First-principles data

Calculations on lithium niobite (LiNbO2) (P63/mmc, no. 194) with MS0 yield a computed lowest direct band-gap energy E_dir of 1.890 eV.
Calculations on Cu2GeS3 (Imm2) with r²SCAN (remark: without LO-TO splitting) yield a top zone-centre optical mode of 397 1/cm.
With WC, we obtain for Co6GeSi (Fm-3m, no. 225) a density of states N(E) averaged over approximately E_F ± 0.4 eV of 1.606 states/eV per atom, a DOS spin polarization near E_F of -57.38 % and a largest local magnetic moment (spin contribution) of 0.993 Bohr magnetons.
With GGA-PBEsol, we obtain for SnGeSe4 (I-4) an E_f of -0.25 eV per atom.
With r²SCAN, we obtain for AuI7PbSn (P1, no. 1) (remark: doubtful) a mean clamped-ion dielectric constant of 7.137 and a long-wavelength refractive index n_∞ averaged over polarisation directions of 2.671.
With LDA, we obtain for AlAs2In3Sb2 (Pmm2, no. 25) a computed E_g of 0.00 eV.
With r²SCAN, we obtain for Cs2HfSe3 (Cmcm) (remark: without LO-TO splitting) a top zone-centre optical mode of 258 1/cm.
Calculations on Na6OSe2 (P-3m1) with HSE06 yield a lowest zone-center optical phonon frequency (negative if imaginary) of -60.93 1/cm.
Calculations on GaScSiZn (Pmmm, no. 47) (on the lattice of ScZnGaAl) with GGA-PBEsol (remark: doubtful) yield a Fermi velocity averaged over the Fermi surface of 6.196 10⁵ m/s.
Calculations on LaN2Rh2Sr (P-4m2, no. 115) with GGA-PBEsol yield a bulk elastic modulus of 121 GPa.
With LDA+SOC, we obtain for titanium arsenide (TiAs) (P-6m2, no. 187) (-3% biaxial strain in the (0001) plane, other dimensions held) a computed E_g of 0.00 eV. In the lab, unstrained TiAs (P63/mmc) shows a band gap of 0 eV (metallic, no gap).
Calculations on Bi4SSe5 (C2/m, no. 12) with r²SCAN yield an E_f of -0.35 eV per atom.
Calculations on Ga4P3Bi (P-43m) with SOGGA11-X yield a computed lowest direct band-gap energy E_dir of 2.234 eV.
With HSE06, we obtain for GaNTi2 (R-3m, no. 166) a computed E_g of 0.00 eV.
With GGA-PBEsol, we obtain for AlBi3In4Sb2 (C2, no. 5) an E_f of 0.01 eV per atom.
With TPSS, we obtain for FLi3O4S (P-43m, no. 215) a V/N of 10.3 A^3/atom.